compound  space group  case  observed  method  remark  result
PbSnO3  R3c  -  PbSnO3 (Fd-3m): volume 15.39 Å³/atom (diffraction)  PET-OMat-S (machine-learned potential)  -  volume 14 Å³ per atom
LuPb2TaO6  P4/mmm  -  -  revTPSS  doubtful: it includes the strain energy of another functional's geometry  E_form -2.3 eV/atom
GeSi5  Imm2  +2.4% shear strain between [100] and [001]  -  HSE06@PBE  -  computed lowest direct bandgap 1.651 eV
SrCaC2O6  Pmc21  +1.5% biaxial strain in the (001) plane  -  r2SCAN+D4  -  computed E_g 5.5 eV
ordered Zr₀.₂₅Ti₀.₇₅Si  Pm, no. 6  -  -  PET-MAD-S 1.6 (machine-learned potential)  -  volume 16 Å³ per atom
SnSi₁₁  Cm, no. 8  -  -  GFN1-xTB (tight binding)  -  Voigt–Reuss–Hill shear modulus 28.22 GPa; E_VRH 74.48 GPa; polycrystalline Poisson's ratio ν (Hill average) 0.320; empirical-model Hv 4.262 GPa; longitudinal wave velocity of the polycrystalline aggregate 6.667 km/s
In₃PAs₂  Imm2, no. 44  -  -  r2SCAN+rVV10  -  bulk elastic modulus 64 GPa
ordered MoSe₁.₅Te₀.₅  P3m1, no. 156  +0.5% uniaxial strain along [11-20]  -  PBE+D3(BJ)  -  m_h* (harmonic average over directions) 1.133 m₀; strain energy E_s 0.223 meV atom⁻¹; uniaxial stress (tension positive) 0.794 GPa
CoAg  P-6m2  -  -  DFT-PBEsol  -  E_form 0.5 eV/atom
CrMn3Ge4  R3  -3.6% uniaxial strain along [0001]  -  DFT-PBE  -  average transverse strain 1.208 %
HfSn  Pm-3m, no. 221  -  -  DFT-r2SCAN  doubtful: it includes the strain energy of another functional's geometry  E_form 0.0 eV/atom
AlTaCl8  P2  -  -  r2SCAN+rVV10  doubtful: it includes the strain energy of another functional's geometry  E_form -1.7 eV/atom